Computed values

Calculations on AuNi₂Ti [Fm3̄m, No. 225] with r2SCAN meta-GGA yield an electronic DOS in a window of about ±0.2 eV centered on the Fermi energy of 0.938 states/eV per atom and an average Fermi velocity of 3.433 10⁵ m/s.
With PET-OMat-S (machine-learned potential), we obtain for Al2PAs [R3m] (+1.2% biaxial strain in the (0001) plane) a total energy per atom referenced to zero strain of 3.259 meV/atom and an average in-plane normal stress (+ tensile, − compressive) of 1.919 GPa.
With PET-OMat-S (machine-learned potential), we obtain for Ga₂InP₂As [P3m1, No. 156] a volume of 23.7 Å³ per atom.
In the lab, Ag2KPS4 (I-42m) at ambient pressure shows a volume of 22.56 Å³/atom (diffraction). Calculations on Ag₂KPS₄ [I4̄2m, No. 121] (at 2 GPa) with GGA-PBEsol yield a volume of 20.9 Å³ per atom.
Calculations on zinc germanium nitride (ZnGeN₂) [R3̄m, No. 166] with GGA-PBEsol yield a unit cell dimension a of 2.957 angstrom, a lattice parameter c of 15.07 angstrom, a volumetric mass density of 7.249 g/cm3 and a mean NN distance of 2.078 angstrom.
Calculations on SrPbZrTiO6 [Pmm2] with HSE03 yield a calculated band-gap energy of 3.42 eV.
In experiments on Al2GaN3 (alloy, P63mc), the band gap is 4.87 eV (film, optical transmittance and reflectance). Calculations on Al₂GaN₃ [P3m1, No. 156] (+1.5% biaxial strain in the (10-10) plane, other dimensions held) with HSE06@PBE yield a calculated band-gap energy of 4.02 eV.
Calculations on NbLi₂SbO₆ [R3, No. 146] (R3 order with 100% unlike pairs) with DFT-LDA yield a volume of 10.1 Å³ per atom.
Calculations on Bi₂Cd₂Se₅ [P3̄m1, No. 164] with rev-vdW-DF2 (remark: without LO-TO splitting) yield a highest-frequency Γ mode without LO–TO splitting of 178 1/cm.
With rSCAN, we obtain for HfTaC2 [C2/m] (C2/m order) an electronic DOS in a window of about ±0.4 eV centered on the Fermi energy of 0.244 states/eV per atom.
With HSE06+D3(BJ), we obtain for a free-standing 2D crystal of ordered In₀.₅Ga₀.₅Se (+1.6% uniaxial strain in its plane, at right angles to a shortest lattice vector) a calculated smallest direct gap of 2.185 eV.
With SCAN, we obtain for Al₃YSb₄ [Pmm2, No. 25] (remark: doubtful: it includes the strain energy of another functional's geometry) a ΔE_f of -0.10 eV atom⁻¹.